Simulation summary

| Compound | Space group | System | experimental value | Theory | Remark | Result |
|---|---|---|---|---|---|---|
| Li2FeGeO4 | I212121 | - | - | r2SCAN+U | - | E_form -2.01 eV per atom |
| LiZn4N3 | Imm2 | - | - | r2SCAN | - | net magnetic moment μ 0.00 μB per atom |
| tantalum tungsten telluride Ta5WTe2 | P4mm, tetragonal | compare: mixture | - | RPBE | - | volume calculated with the RPBE functional 23.42 Å3/atom; ΔEf (RPBE) -0.138 eV per atom |
| FeCo2 intermetallic | I4/mmm, tetragonal | - | - | r2SCAN | - | atomic volume 11.2 Å3/atom |
| Cs5AgSn4 intermetallic | I-4m2, tetragonal | - | - | PBE | - | atomic volume 64.3 Å3/atom |
| V2BeP | P21/m | - | - | r2SCAN | - | crystal density 5.24 g cm⁻³; decomposition energy ΔEd (compound minus competing phases) 9 meV per atom; energy of cohesion 4.81 eV per atom; density of states at the Fermi level 0.58 per eV per atom |
| cesium neptunium oxide CsNpO4 | P4/nmm, tetragonal | - | - | r2SCAN | - | atomic volume 17.9 Å3/atom |
| FeCo3 intermetallic | Immm, orthorhombic | - | - | r2SCAN | - | E_form -0.10 eV per atom |
| lanthanum niobium oxide LaNb2O6 | Cmmm, orthorhombic | - | - | r2SCAN | the magnetic order is undecided | net magnetic moment μ 0.06 μB per atom |
| PtBe2 intermetallic | Fddd, orthorhombic | - | - | r2SCAN | - | atomic volume 10.4 Å3/atom |
| cubic potassium hexahydridosilicate | Fm-3m, cubic | start: HSE06 | - | derived from G0W0 from HSE06 | - | G0W0 correction to the HSE06 band gap 1.95 eV |
| RbPb2Br5 | I4/mcm | - | - | r2SCAN | - | shear modulus of elasticity 10 GPa; Young's modulus E 24 GPa |
| gunningite (ZnSO4·H2O) | - | - | formation enthalpy = -1301.5 kJ/mol for ZnSO4(H2O), or -1.4988 eV/atom (298 K) | PBE | - | E_form -1.29 eV per atom |
| Mn2PtGa2 | R-3m | - | - | r2SCAN+rVV10 | - | E_form -0.37 eV per atom |
| double perovskite Ba2ScTaO6 | Fm-3m | - | - | r2SCAN | - | E_form -3.50 eV per atom |
| LaSbOSe2 | P2_1/c, monoclinic | - | LaSbOSe2 (P4/nmm): band gap = 1.0 eV (powder, diffuse reflectance) | r2SCAN | - | calculated bandgap 0.92 eV |
| Mg2SiSe4 | I-4, tetragonal | - | - | r2SCAN+rVV10 | - | atomic volume 25.2 Å3/atom |
| barium rhodium silicide BaRh2Si2 | I4/mmm, tetragonal | - | - | r2SCAN | - | shear modulus of elasticity 52 GPa; Young's modulus E 126 GPa |
| Hf2NbB4N | P63/mmc | - | - | PBEsol, Reuss's bound at 300 K | - | Reuss-averaged bulk modulus at 300 K (PBEsol) 271 GPa |
| lithium chromium oxide Li7Cr3O10 | Fddd, orthorhombic | - | - | r2SCAN | - | crystal density 3.66 g cm⁻³; energy of cohesion 4.70 eV per atom |
| D019 trinickel aluminide | - | - | - | r2SCAN | - | atomic volume 11.0 Å3/atom |
| Cu2ZnMn2Se4 | Fmm2 | - | - | r2SCAN | - | max. atomic moment 4.16 Bohr magnetons; Js 0.00 T; E(lowest non-FM order) − E(FM) -102 meV per magnetic atom |
| GdTe | P-6m2 | - | - | r2SCAN | - | max. atomic moment 7.40 Bohr magnetons; Js 1.52 T; absolute spin polarisation at the Fermi level 22 %; E(lowest non-FM order) − E(FM) 65.3 meV per magnetic atom |
| perovskite cupric selenite | - | - | saturation moment per atom = 0.16 μB (powder, SQUID magnetometry in 1 T); CuSeO3 (monoclinic, P21/c): ordered moment = 0.73 μB (for Cu, 1.5 K, neutron diffraction) | r2SCAN | - | max. atomic moment 0.66 Bohr magnetons; Js 0.20 T; E(lowest non-FM order) − E(FM) 4 meV per magnetic atom |
| NaBa11Nd6Zn36 intermetallic | Imm2, orthorhombic | - | - | r2SCAN | - | crystal density 5.90 g cm⁻³; decomposition energy ΔEd (compound minus competing phases) 22 meV per atom; density of states at the Fermi level 0.71 per eV per atom |
| PbSb2O6 | P-31m | - | volume = 14.54 Å³/atom (diffraction) | r2SCAN+rVV10 | - | atomic volume 14.5 Å3/atom |
| CrTiSbO6 | P4_2nm, tetragonal | - | - | r2SCAN+U | - | shear modulus of elasticity 115 GPa; Young's modulus E 294 GPa |
| magnesium platinum silicide Mg2PtSi | P6_3/mmc, hexagonal | - | - | PBE | - | E_form -0.61 eV per atom |
| terbium chromate(V) | Cmc2_1, orthorhombic | bands: r2scan | - | r2SCAN | - | frontier d-band width W 1.52 eV; largest hopping integral in the frontier d bands 0.203 eV; effective lattice dimensionality set by the strong intersite hopping amplitudes 2; variation in orbital energy among the frontier d orbitals 0.64 eV |
| BaSrBiSbO6 | F-43m, cubic | - | - | the RPA on the volume (on PBE's orbitals) | - | V_RPA 15.45 Å3/atom |
| CsZrF5 | Imma | - | - | HSE06 | - | calculated direct gap Eg^dir 8.81 eV |
| Nd4Ge2SeS | I-4m2, tetragonal | - | - | r2SCAN+rVV10 | - | E_form -1.70 eV per atom |